Simulation summary

Al$_{7}$Ti$_{2}$ (space group Fmmm) by PET-OMat-S (machine-learned potential) -> mean atomic volume 16.2 A^3/atom
NiRu$_{5}$Si$_{6}$ (space group C2/m), -1% strain applied along the [010] axis by SevenNet-l3i5 (machine-learned potential) -> mean atomic volume 12.6 A^3/atom
delafossite CuO$_{2}$Y (space group R-3m), +3% (0001) biaxial strain by DFT (PBEsol) -> mean atomic volume 15.6 A^3/atom
Cd$_{3}$Se$_{5}$TeZn$_{3}$ (space group P3m1), +1.6% (0001) biaxial strain by LDA+U -> mean atomic volume 25.6 A^3/atom
Ca3YPt4 (space group I4/mmm), -0.75% uniaxial strain along [001] by DFT (PBEsol) -> mean atomic volume 20.3 A^3/atom
Ca4Ni4Al (space group C2/m), +0.75% biaxial strain in the (010) plane by r2SCAN+rVV10 -> mean atomic volume 20.3 A^3/atom
gallium(III) selenide (Ga$_{2}$Se$_{3}$) (space group P6$_{1}$), +1% (10-10) biaxial strain by DFT (PBEsol) -> mean atomic volume 25.0 A^3/atom; vs lab value: unstrained Ga2Se3 (Cc): volume = 24.56 Å³/atom (diffraction)
Co$_{2}$InY$_{2}$ (space group Immm) by DFT (PBEsol) -> mean atomic volume 19.0 A^3/atom
MnFe3 (space group Pmma) by DFT (PBEsol) -> mean atomic volume 10.8 A^3/atom
CoFeGa$_{2}$Hf$_{2}$Ir$_{2}$ (space group P-4m2) by DFT (LDA) -> mean atomic volume 14.1 A^3/atom
CoNi$_{2}$Sn (space group F-43m) by PET-OMat-S (machine-learned potential) -> mean atomic volume 13.0 A^3/atom
Ag$_{3}$CrH$_{6}$ (space group C2/m) by GAM -> mean atomic volume 11.3 A^3/atom